According to DFT-HSE06, In2CdCu2Se5 [No. 8] (-0.8% biaxial strain in the (001) plane) has a calculated band gap of 0.62 eV. At the DFT-PBEsol level, W3MoCu2Co10 [P4/mmm] (at 7.5 GPa) shows a calculated band gap of 0.00 eV. According to DFT-HSE06, Ga2AlLaO6 [No. 148] has a calculated band gap of 5.46 eV. At the DFT-r2SCAN level, Al4InN2P3 [No. 119] (on the lattice of GaAl4N2P3) shows a calculated band gap of 0.00 eV. According to SG4, Nb6Ta [No. 139] (+0.8% biaxial strain in the (001) plane) has a calculated band gap of 0.00 eV. According to DFT-HSE06, In4Li3RbH4 [No. 6] has a calculated band gap of 0.56 eV. According to DFT-PBEsol, Be2GeSiAs4 [No. 82] has a calculated band gap of 0.51 eV. At the DFT-HSE06 level, PtNi3La4O10 [No. 2] shows a calculated band gap of 2.84 eV. At the optB88-vdW level, PtNi2IrSc2 [No. 12] shows a calculated band gap of 0.00 eV. At the DFT-HSE06 level, LiCs2NF6 [No. 225] shows a calculated band gap of 4.11 eV. At the DFT-HSE06 level, Zn3Hg2MgTe6 [No. 25] shows a calculated band gap of 1.31 eV. At the DFT-HSE06 level, Sn2Cd3Se2Te3 [No. 12] (+0.75% biaxial strain in the (001) plane) shows a calculated band gap of 0.00 eV. According to DFT-r2SCAN, Pb2SO [No. 51] has a calculated band gap of 0.00 eV. According to B3LYP, NbTaLu2N4O2 [No. 6] has a calculated band gap of 3.98 eV. At the DFT-PBEsol level, Cd3MgS3Se [No. 42] shows a calculated band gap of 0.00 eV. According to B3PW91, PdTl2F3Br [No. 38] (+6.75% shear strain between [001] and [100]) has a calculated band gap of 3.21 eV. At the DFT-HSE06 level, NaNCO [No. 160] (-2.4% biaxial strain in the (0001) plane) shows a calculated band gap of 5.92 eV. At the DFT-PBEsol level, chalcopyrite zinc silicon phosphide (+1.6% biaxial strain in the (001) plane) shows a calculated band gap of 0.99 eV. In the lab, unstrained ZnSiP2 (I-42d) shows a band gap of 2.07 eV (experimental pseudodirect gap quoted from Landolt-Börnstein). At the r²SCAN+D3(BJ) level, ZrSeTe [P3m1] shows a calculated band gap of 0.00 eV. At the PBEsol+DMFT level, Hf2VIn [P4/mmm] shows a calculated band gap of 0.00 eV. At the r²SCAN+SOC level, zinc polonide (ZnPo) [No. 186] (+3% biaxial strain in the (0001) plane) (remark: doubtful: the gap is so narrow that the bands may be crossed or inverted) shows a calculated band gap of 0.04 eV. At the MGGAC level, YLi3As2 [No. 164] (on the lattice of Li3AcAs2) shows a calculated band gap of 1.13 eV. According to DFT-HSE06, Rh4SrP3 [No. 123] has a calculated band gap of 0.00 eV. At the WC level, MoBiN3 [No. 40] (+2% uniaxial strain along [100]) shows a calculated band gap of 0.65 eV. At the N12 level, NbCr2InB4 [Pmmm] (on the lattice of VCr2InB4) shows a calculated band gap of 0.00 eV. At the AM05 level, Ba4SrPbN2Bi2 [No. 65] shows a calculated band gap of 0.00 eV. According to DFT-r2SCAN, AgPt7 [R-3m] has a calculated band gap of 0.00 eV. At the DFT-PBEsol level, SnCo6TeSe [No. 107] (spins ferromagnetic) shows a calculated band gap of 0.00 eV. According to DSH, HgLi2GeS2Se2 [No. 42] (+2% biaxial strain in the (001) plane, other dimensions held) has a calculated band gap of 2.48 eV. According to revTPSS, Mn5Si3 [No. 193] (+1% biaxial strain in the (0001) plane, other dimensions held) has a calculated band gap of 0.00 eV. When unstrained Mn5Si3 (P63/mcm) is measured, the band gap is 0 eV (metallic, no gap). At the HSE03 level, Al4Pd5Sc [No. 123] shows a calculated band gap of 0.00 eV. According to DFT-PBEsol, Ni5Pd4Fe4 [No. 87] has a calculated band gap of 0.00 eV.